First-principles data

Q: What does PBEsol+U give for NaAgCuF4 (Pc, no. 7) (under +6.75% shear between [010] and [001])?
A: The theoretical Eg is 1.40 eV.

Task: estimate the rev-vdW-DF2 result for AuCuAl (P3m1, no. 156) (under an applied pressure of 9 GPa).
Answer: theoretical Eg 0.00 eV

Q: What does GGA-PBE give for bismuth manganese trioxide (R3m, no. 160) (-1% (11-20) biaxial strain)?
A: The theoretical Eg is 0.00 eV.
In the lab, unstrained BiMnO3 (monoclinic distorted perovskite, C2/c) shows a band gap of 0.9 eV (powder, soft X-ray emission and absorption).

Task: estimate the HSE06@PBE result for K2LiInCl6 (P4/mmm).
Answer: theoretical Eg 2.65 eV

Task: estimate the PBE0@PBE result for phenacite-type trigermanium tetranitride (+1% (0001) biaxial strain).
Answer: theoretical Eg 3.93 eV

Q: What does mBJ give for Sr2ZrSnO6 (I4/m, no. 87)?
A: The theoretical Eg is 5.27 eV.

Q: What does HSE06@PBE give for MgZnGe2O6 (R3, no. 146) (under an applied pressure of 6 GPa)?
A: The theoretical Eg is 5.23 eV.

Task: estimate the HSEsol result for 2H delafossite copper(I) gallium oxide (+3% (0001) biaxial strain).
Answer: theoretical Eg 2.20 eV
Experimentally, unstrained CuGaO2 (phase not stated) has an optical gap of 3.6 eV (direct absorption edge, at F and L points).

Q: What does HSE give for Au4InBi (R3, no. 146) (-4.5% (0001) biaxial strain)?
A: The theoretical Eg is 0.00 eV.

Task: estimate the LAK result for Ge3Se2Te (Immm, no. 71).
Answer: theoretical Eg 0.00 eV

Task: estimate the HSE06@PBE result for cubic SrF2 (Fm-3m) (-1.6% biaxial strain in the (110) plane).
Answer: theoretical Eg 9.17 eV

Task: estimate the GGA-PBEsol result for wurtzite boron nitride (-1% (10-10) biaxial strain).
Answer: theoretical Eg 4.89 eV
Experimentally, unstrained BN (phase not stated) has a band gap of 6.4 eV (300 K, indirect).

Q: What does DFT-LDA give for ZrNb7N8 (C2/m, no. 12) (+2% (010) biaxial strain)?
A: The theoretical Eg is 0.00 eV.

Q: What does GFN1-xTB (tight binding) give for Mo3ReS8 (Imm2, no. 44) (remark: doubtful: it relaxed to a cell whose proportions differ from the given one's by over 8%)?
A: The theoretical Eg is 0.00 eV.

Task: estimate the GW (G₀W₀@PBE) result for Ge4SSeTe2 (Pm, no. 6) (under an applied pressure of 1.5 GPa).
Answer: theoretical Eg 0.34 eV

Task: estimate the HSE06@PBE result for HfWO5 (I4mm) (at 9 GPa).
Answer: theoretical Eg 3.46 eV